DFT results

compound; symmetry; system; observed; theory; computed E_gap [eV]
Be2 Cd2 Se3 Te1; C2, #5; -; -; r2SCAN; 2.0
Mg6 S5 Se1; C222, #21; -; -; HSE06; 4.3
Rh1 Te3 Y4; Cmmm, #65; -; -; r2SCAN; 0.0
ordered PtS0.5Se0.5; P-4m2, #115; -; -; r2SCAN; 0.4
Cd1 Hg3 Mg4 S2 Se6; Cm, #8; uniaxially strained by -1% along [010]; -; N12-SX; 1.2
Ca1 In2 O6 Si1; Cc, #9; -; -; HSE12; 4.2
Ce1 Pt2 Zn3; P6/mmm, #191; -1% (0001) biaxial strain; -; PBEsol+SOC; 0.0
Bi1 Mg2 O6 Sc1; R3, #146; -; -; PBEsol; 2.0
Ag1 Au1 N2 O6; P2, #3; -; -; sX-LDA; 3.1
Cd1 I3 Li1; C2/m, #12; uniaxially strained by -0.8% along [100]; -; PBEsol+D3; 2.6
Ge1 Hf2 Pt1; P2_1/m, #11; +1% (001) biaxial strain; -; PBEsol; 0.0
C6H5IN2; P-1, #2; under 4 GPa; -; LDA; 1.2
Au1 Cs1 Se2; P4/mbm, #127; under 0.5 GPa; -; evGW0@r2SCAN; 2.3
PdTe2; P-3m1; +1.5% biaxial strain in the (10-10) plane; unstrained PdTe2 (P-3m1): band gap = 0 eV (a metal, no gap); LDA; 0.0
Ge1 Pb4 Te5; I4, #79; -; -; PBEsol; 0.7
Al1 Cu2 Ga1 S4; I-4, #82; -; -; PBEsol; 1.3
C4H8N2S2; C2/c, #15; under 6 GPa; -; HSE06+D3; 4.5
Co1 H5 Sr2; I4mm, #107; -; -; HSE06; 0.9
YPt4Ag; F-43m; -; -; HSE06; 0.0
Cr2 Hf1 N5 Ti2; R3m, #160; using the HfTi2Mo2N5 cell parameters; -; PBEsol; 0.0
MnSeSN3Cl2; P-1; -; -; LAK; 0.6
Al5 As2 Ga1 P4; Cm, #8; -1% (001) biaxial strain; -; r2SCAN+rVV10; 1.8
In1 Lu1 Sc2 Se8 Tl4; C2/m, #12; -; -; TASK; 0.3
Ni1 Pt1 Ru4 Ta2; P4/mmm, #123; using the Ta2Ru4CoNi cell parameters; -; PBEsol; 0.0